{"compound": "PdRuSi", "space_group": "#189", "method": "DFT-PBEsol", "average volume per atom [A^3/atom]": 13.7}
{"compound": "Hf2MoN3", "space_group": "#164", "method": "SevenNet-0 (machine-learned potential)", "average volume per atom [A^3/atom]": 11.2}
{"compound": "Ga4AlNAs4", "space_group": "#119", "method": "PBE+D3(BJ)", "calculated Eg^dir [eV]": 0.232}
{"compound": "GaNbC2", "space_group": "P63mc", "system": "+3% biaxial strain in the (11-20) plane", "method": "DFT-PBE", "remark": "doubtful: the gap is so narrow that the bands may be inverted", "harmonic mean of the directional hole effective masses [m_e]": 0.853}
{"compound": "stannite CuZn2GaS4", "system": "+1% uniaxial strain along [001]", "method": "DFT-PBEsol", "wavenumber of the lowest-lying optical phonon at the Brillouin zone centre (negative if imaginary) [cm⁻¹]": 86.75}
{"compound": "BaSr2Zn3O6", "space_group": "#5", "method": "hybrid DFT (HSE06)", "calculated Eg^dir [eV]": 4.036}
{"compound": "Na2S", "space_group": "#136", "method": "PBE0@PBE", "calculated Eg^dir [eV]": 3.668}
{"compound": "NaGaZr2O6", "space_group": "#123", "method": "DFT-PBE", "N(E) within ~0.2 eV of EF [states/eV per atom]": 0.491}
{"compound": "Ti2Fe3Ga", "space_group": "#194", "method": "PET-OMat-S (machine-learned potential)", "average volume per atom [A^3/atom]": 13.2}
{"compound": "Au2HgSn", "space_group": "#187", "system": "at 2 GPa", "method": "MACE-MPA-0 (machine-learned potential)", "average volume per atom [A^3/atom]": 23.3}
{"compound": "ordered TiSi0.625Ge0.375", "space_group": "#6", "system": "+3% uniaxial strain along [010], other dimensions held", "method": "LAK", "N(E) within ~0.4 eV of EF [states/eV per atom]": 0.648}
{"compound": "ordered PdGe0.5Si0.5", "space_group": "#11", "method": "optB86b-vdW", "average volume per atom [A^3/atom]": 15.7}
{"compound": "AlN", "space_group": "#225", "method": "DFT (r2SCAN)", "calculated Eg^dir [eV]": 6.169, "experimental value": "AlN (F-43m): smallest direct gap = 5.93 eV (film, spectroscopic ellipsometry)"}
{"compound": "ordered SrZr0.5Ti0.5O3", "space_group": "#225", "method": "DFT (LDA)", "average volume per atom [A^3/atom]": 12.6}
{"compound": "CuGaPCl", "space_group": "R3m", "system": "+3% uniaxial strain along [0001]", "method": "DFT-PBE", "average volume per atom [A^3/atom]": 21.4}
{"compound": "rock-salt MgSe", "space_group": "#225", "method": "DFT-PBEsol", "density [g/cm³]": 4.242, "mean nearest-neighbour (NN) spacing [Å]": 2.724, "length of lattice vector a [Å]": 5.448, "Mg-site bond length averaged over the 6 nearest neighbours [Å]": 2.724, "experimental value": "density = 4.21 g/cm³ (rock salt), a = 5.451 Å (NaCl type)"}